We ran optB88-vdW on Sb2Sr2ZnFe2O8 in I4/mmm and found that its maximum local spin moment is 2.475 Bohr magnetons.

We ran PBE+U on KCoZr2F11 in C2/m and found that its maximum local spin moment is 2.820 Bohr magnetons.

When RbHg3CoF9 in P-6c2 is calculated with DFT (r2SCAN), the maximum local spin moment is 2.850 Bohr magnetons.

When Mn4O3S3 in R32 (+3% biaxial strain in the (0001) plane) is calculated with PBE+D2, the maximum local spin moment is 3.728 Bohr magnetons.

When K2CuF4 in Fmmm is calculated with LAK (remark: not the ground state), the maximum local spin moment is 0.780 Bohr magnetons.

We ran DFT (PBE) on Ba3TaTi2O9 in P4/mmm (remark: doubtful) and found that its maximum local spin moment is 0.241 Bohr magnetons.

We ran DFT (PBE) on Ni2In in P6_3/mmc (at the lattice parameters of Cu2In) and found that its maximum local spin moment is 0.000 Bohr magnetons.

We ran DFT (r2SCAN) on Ti3VO8 in Cm and found that its maximum local spin moment is 0.754 Bohr magnetons.

We ran WC on AgCrSe2 in R3m (spins ferromagnetic) and found that its maximum local spin moment is 2.748 Bohr magnetons. In the lab, AgCrSe2 (R3m) shows an ordered moment of 2.55 μB (for Cr, powder neutron diffraction).

We ran PBE+U on Eu3ReC7 in Cmcm and found that its maximum local spin moment is 6.730 Bohr magnetons.

We ran DFT (r2SCAN) on Na4NiTeO6 in P-1 and found that its maximum local spin moment is 1.660 Bohr magnetons.

When Ba2TiRuO6 in P4/mmm (-0.5% equibiaxial strain in (001)) is calculated with DFT (PBE) (remark: doubtful), the maximum local spin moment is 0.392 Bohr magnetons.

When Ta3VSe8 in P3m1 is calculated with hybrid DFT (HSE06), the maximum local spin moment is 1.252 Bohr magnetons.

When Ta2Ni3Ge in P6_3/mmc is calculated with DFT (PBE), the maximum local spin moment is 0.000 Bohr magnetons.

We ran DFT (r2SCAN) on Cr3Nb5VO21 in Cm and found that its maximum local spin moment is 2.610 Bohr magnetons.

We ran DFT (PBE) on Y5Fe4Si6 in Immm and found that its maximum local spin moment is 1.970 Bohr magnetons.

When Ta7Fe6B8 in P6/m is calculated with DFT (PBE), the maximum local spin moment is 0.980 Bohr magnetons.

We ran DFT (r2SCAN) on NdOBr in Cmme (+1.5% strain applied along the [100] axis) and found that its maximum local spin moment is 2.683 Bohr magnetons.

When Sr2ScNiO5 in Ima2 is calculated with PBE+U, the maximum local spin moment is 2.020 Bohr magnetons.

When GdYN2 in P-6m2 (under 15 GPa pressure) is calculated with DFT (r2SCAN), the maximum local spin moment is 6.758 Bohr magnetons.

We ran rev-vdW-DF2 on WVSeTe3 in P3m1 and found that its maximum local spin moment is 0.824 Bohr magnetons.

We ran DFT (r2SCAN) on BaMn4InO7 in Cmc21 and found that its maximum local spin moment is 4.300 Bohr magnetons.

We ran DFT (PBEsol) on Mn2ZrPbO6 in R3 (at the lattice parameters of Mn2ZrSnO6) and found that its maximum local spin moment is 4.173 Bohr magnetons.

When MnGe3S2Se2 in Imm2 (+1.5% biaxial strain in the (001) plane) is calculated with DFT (PBE), the maximum local spin moment is 4.329 Bohr magnetons, the strain energy Es is 4.128 meV/atom and the mean in-plane stress (negative in compression) is 2.168 GPa.

We ran DFT (PBEsol) on BaSrFeBiO6 in F-43m (under uniaxial strain of +1% in the [110] direction, other dimensions fixed) (remark: not the ground state) and found that its maximum local spin moment is 2.287 Bohr magnetons, its strain energy Es is 0.345 meV/atom and its σ (uniaxial, tension positive) is 1.230 GPa.

We ran DFT-LDA on CuCrO2 in C2/m and found that its maximum local spin moment is 2.840 Bohr magnetons. In experiments on CuCrO2 (R-3m), the ordered moment is 2.8 μB (single crystal, for Cr, 5 K, neutron diffraction).

We ran DFT (PBE) on Mn2HfTiO6 in R3 (+1% biaxial strain in the (0001) plane) and found that its maximum local spin moment is 3.787 Bohr magnetons.

We ran DFT (PBE) on CoCu in C2/m (+1.6% uniaxial strain along [100]) and found that its maximum local spin moment is 1.604 Bohr magnetons, its strain energy Es is 1.498 meV/atom and its σ (uniaxial, tension positive) is 2.336 GPa.

When Fe4O3F5 in Cmcm is calculated with PBE+U (remark: not the ground state), the maximum local spin moment is 4.189 Bohr magnetons.

We ran RPBE on HfNbV2O8 in C2/m (+2.4% biaxial strain in the (100) plane) and found that its maximum local spin moment is 1.478 Bohr magnetons.

When MnNiCr2O6 in R3 is calculated with DFT (r2SCAN), the maximum local spin moment is 3.270 Bohr magnetons.

When Ni2CuAs in P-3c1 is calculated with DFT (PBE), the maximum local spin moment is 0.000 Bohr magnetons.